Comparing methods with experiment: lattice constant a

VF2 (P42/mnm): calculated: DFT-PBE 4.829 Å; DFT-PBEsol 4.726 Å | experiment: 4.803 Å (rutile); 4.8 Å (rutile, X-ray diffraction)
NaHg2 (P6/mmm): calculated: DFT-PBEsol 5.052 Å; DFT-PBE 5.189 Å | experiment: 5.029 Å (modified AlB2 type)
SnSe2O6 (Pa-3): calculated: DFT-PBE 8.364 Å; DFT-r2SCAN 8.231 Å | experiment: 8.172 Å (single crystal, single-crystal X-ray diffraction)
6R-TaSe2: calculated: r²SCAN+rVV10 3.469 Å; PBE+D3(BJ) 3.433 Å; rev-vdW-DF2 3.46 Å; r²SCAN+D3(BJ) 3.466 Å; rVV10 3.514 Å | experiment: 3.46 Å (6R); 3.456 Å (6R)
B2 ScAl (Pm-3m): calculated: DFT (LDA) 3.307 Å; DFT-HSE06 3.366 Å; DFT-PBEsol 3.345 Å; BLYP 3.414 Å; DFT-r2SCAN 3.372 Å | experiment: 3.45 Å (CsCl type, 298 K); 3.388 Å
spinel CoRh2O4: calculated: DFT-r2SCAN 8.505 Å; PBE+U 8.596 Å; DFT-PBEsol 8.438 Å; DFT-PBE 8.556 Å | experiment: 8.495 Å (spinel); 8.501 Å (spinel, quenched from 1273 K, X-ray diffraction); 8.501 Å (spinel, quenched from 1073 K, X-ray diffraction)
Mn3IrSi (P213): calculated: DFT-PBEsol 6.253 Å | experiment: 6.504 Å (300 K, powder neutron diffraction); 6.497 Å (X-ray powder diffraction); 6.491 Å (5 K, neutron powder diffraction)
L12 Pt3Ga (Pm-3m): calculated: DFT (LDA) 3.871 Å; DFT-r2SCAN 3.908 Å; DFT-PBE 3.941 Å; DFT-PBEsol 3.889 Å | experiment: 3.893 Å (L1_2); 3.892 Å (γ', AuCu3 type)